Computed values

Task: estimate the DFT (LDA) result for a film with its surfaces parallel to the (110) planes of PdNi2Zn3 (around 8 angstroms thick, outermost nickel swapped out for copper).
Answer: work function 4.75 eV

Task: estimate the DFT (r2SCAN) result for Cs3VO2S2 (Imm2) (remark: doubtful: it relaxed to a cell whose proportions differ from the given one's by over 8%).
Answer: volume 31.9 Å³ per atom

Q: What does DFT-PBEsol give for a neutral In vacancy (site 4 of 6) in In6GaPAs6 (P1) (42-atom cell, from the pure elements) (remark: doubtful: it relaxed to a cell whose proportions differ from the given one's by over 8%)?
A: The formation energy is 3.34 eV.

Task: estimate the DFT-PBEsol result for the (110) surface of HfIr2Zn (Fm-3m) (6.6 Å film) (remark: doubtful).
Answer: density of states within about 0.2 eV of the Fermi level 0.553 states/eV per atom

Q: What does vdW-DF3-opt2 give for a Ta_Zr center (next to 4 Al, 4 Pd and 4 Zr) in Zr3Pd2Al (P4/mmm) (1 out of 12)?
A: The density of states within about 0.4 eV of the Fermi level is 0.887 states/eV per atom.

Q: What does DFT-PBEsol give for UCuPO (P4/nmm)?
A: The density of states within about 0.4 eV of the Fermi level is 1.176 states/eV per atom, the spin polarisation near the Fermi level is 82.96 % and the largest spin moment on one atom is 1.522 μB.
As measured, it has an ordered moment of 2.42 μB (for U, 2 K, neutron powder diffraction).

Task: estimate the DFT-PBEsol result for Zr3IrGa5 (P-62m).
Answer: calculated band gap 0.00 eV

Q: What does HSE06+D3 give for a 2D slab of HgHI (P1) (2 ML)?
A: The calculated band gap is 2.50 eV.

Q: What does rVV10 give for a 2D slab of ZrTi2Sn2Se10 (C2/m) (1-layer-thick film)?
A: The electron affinity is 5.53 eV.

Task: estimate the MEAM (force field) result for Fe2CoNi5 (Cmmm).
Answer: volume 11.2 Å³ per atom

Q: What does r2SCAN+D3(BJ) give for SnZnSe2 (P6_3mc)?
A: The calculated smallest direct gap is 0.967 eV.

Task: estimate the rigid-ion Morse (force field) result for MgNiO2 (P-6m2).
Answer: volume 11.1 Å³ per atom